Formula, Symmetry, Method, Volume [Å³/atom], experimental value
TaNb2N3, No. 38, GGA-PBEsol, 10.6, -
stishovite (SiO2), No. 136, GGA-PBE, 8.0, volume = 7.77 Å³/atom (diffraction)
InAlGa2As4, No. 111, GGA-PBE, 25.1, -
W3Au5, No. 229, r2SCAN meta-GGA, 16.8, -
PdP2, No. 15, PET-OMat-S (machine-learned potential), 17.1, -
Au, Im-3m, PET-MAD-S 1.6 (machine-learned potential), 17.8, Au (Fm-3m): volume = 16.96 Å³/atom (diffraction)
Sc2TiSiO7, Cm, MACE-MPA-0 (machine-learned potential), 12.7, -
Al3InPAs3, Amm2, SevenNet-l3i5 (machine-learned potential), 24.3, -
GePbCSn, R3m, PBE+D3(BJ), 24.3, -
HfTa2Mo2C5, C2/m, GGA-PBE, 11.2, -
LaLuO3, No. 156, GGA-PBEsol, 14.1, -
InAl4GaN6, No. 1, GGA-PBEsol, 11.3, -
Ga3BNP3, No. 38, GGA-PBEsol, 15.5, -
VWSi, No. 189, r2SCAN meta-GGA, 14.0, -
CuIr, P4/mmm, GGA-PBEsol, 12.9, -
TiTa, Cmmm, EAM (force field), 17.9, -